Simulation summary

According to PBE, zinc-blende SnC (space group F-43m, #216) has an average volume per atom of 16.5 Å³/atom.
In the lab, GaAs (F-43m) shows a volume of 22.59 Å³/atom (diffraction). According to PBEsol, wurtzite GaAs has an average volume per atom of 22.7 Å³/atom.
At the PBE level, CuPt-ordered GaP0.5As0.5 (space group R3m, #160) shows an average volume per atom of 22.3 Å³/atom.
Experimentally, MgCl2 (P-3m1) has a volume of 22.68 Å³/atom (diffraction). At the rev-vdW-DF2 level, MgCl2 (space group Pmma, #51) shows an average volume per atom of 22.7 Å³/atom.
According to PET-MAD-S 1.6+D3(BJ) (machine-learned potential), In4Ga3AlN8 (space group Pm) has an average volume per atom of 13.1 Å³/atom.
According to PBE+D3(BJ), CdGeI4 (space group Pm) has an average volume per atom of 35.4 Å³/atom.
At the LDA level, HfTaC2 (space group P-4m2) shows an average volume per atom of 14.3 Å³/atom.
At the PET-MAD-S 1.6 (machine-learned potential) level, PtPdGeSi (space group Pmn2_1, #31) shows an average volume per atom of 15.6 Å³/atom.